PET-OMat-S (machine-learned potential) gives GaAl<sub>5</sub>As<sub>3</sub>P<sub>3</sub> (Pmm2, #25) an atomic volume of 22.2 Å3/atom.

GGA-PBE gives ordered LiAl<sub>0.5</sub>Ga<sub>0.5</sub>O<sub>2</sub> (C222<sub>1</sub>, #20) an effective mass of electrons of 0.45 m_e.

GGA-PBEsol gives the point defect W<sub>Nb</sub> (6-fold site) in Nb<sub>3</sub>B<sub>2</sub> (P4/mbm, #127) (1 in every 18 substituted) a near-Fermi-level density of states (DOS, window half-width ≈ 0.4 eV) of 0.302 states/eV per atom.

r²SCAN gives hexagonal indium(III) nitride an atomic volume of 15.6 Å3/atom. As measured, it has a volume of 15.39 Å³/atom (diffraction).

r²SCAN predicts that a (11-20)-oriented film of vanadium monoselenide (thickness ≈ 7 Å) (remark: not the ground state; doubtful) has a work function of 4.38 eV.

GGA-PBE gives the neutral point defect V<sub>O</sub> in scheelite hafnium germanate (24-atom supercell, elemental reference states) a formation energy of 3.80 eV.

GGA-PBEsol gives TiNb5CrWC4 (No. 6) an atomic volume of 12.9 Å3/atom.

r²SCAN gives the (001) surface of B20 PtAl (P213) (4.9 Å film) a mean NN distance of 2.502 angstrom, a distance between the top and bottom atomic planes of the slab of 3.088 angstrom and a shortest interatomic distance d<sub>min</sub> of 2.480 angstrom.

GGA-PBEsol gives a K<sub>5</sub>Sr<sub>2</sub>As<sub>3</sub>(100) slab (I4/mmm, #139) (slab thickness = 8.1 Å) a mean NN distance of 3.236 angstrom, a distance between the top and bottom atomic planes of the slab of 6.346 angstrom and a shortest interatomic distance d<sub>min</sub> of 3.075 angstrom.

GGA-PBEsol gives TaNb<sub>2</sub>MoAl<sub>12</sub> (Pmmm, #47) a near-Fermi-level density of states (DOS, window half-width ≈ 0.4 eV) of 0.262 states/eV per atom.

WC gives ordered K<sub>3</sub>AuSi<sub>1.5</sub>Ge<sub>2.5</sub> (Pm, #6) (remark: doubtful: it includes the strain energy of another functional's geometry) a ΔH<sub>mix</sub> relative to K<sub>3</sub>AuGe<sub>4</sub> (Pmmn) and K<sub>3</sub>AuSi<sub>4</sub> (Pmmn) of 6.292 meV/atom.

HSE03 gives the (010) surface of In3AlGaN2As3 (Cm) (3.9 Å film) a calculated min. direct gap of 2.579 eV.

GGA-PBE predicts that the neutral point defect Vac<sub>V</sub> in VNiSi (F-43m, #216) (simulation box of 24 atoms) has a near-Fermi-level density of states (DOS, window half-width ≈ 0.4 eV) of 0.654 states/eV per atom, a spin polarisation near the Fermi level of 36.71 %, a net μ<sub>spin</sub> per cell of 2.179 Bohr magnetons and a largest local spin magnetic moment μ<sub>spin</sub> of 0.315 Bohr magnetons.

GGA-PBEsol gives a neutral Ti vacancy (4-fold site) in a sheet of Ti2N2FBr (24-atom cell) (remark: doubtful) an IP of 7.49 eV.

revPBE gives an ordered W<sub>0.5</sub>Mo<sub>0.5</sub>Si<sub>2</sub>(100) slab (C2/m, #12) (slab thickness = 15.7 Å) (remark: doubtful: it includes the strain energy of another functional's geometry) a surface formation energy of 2.32 J m⁻².

LDA predicts that perovskite MgGeO3 (Pnma) has a calculated min. direct gap of 3.022 eV. Measurements on MgGeO3 (Pbca) find an optical gap of 5.68 eV (polycrystal, 295 K, diffuse reflectance).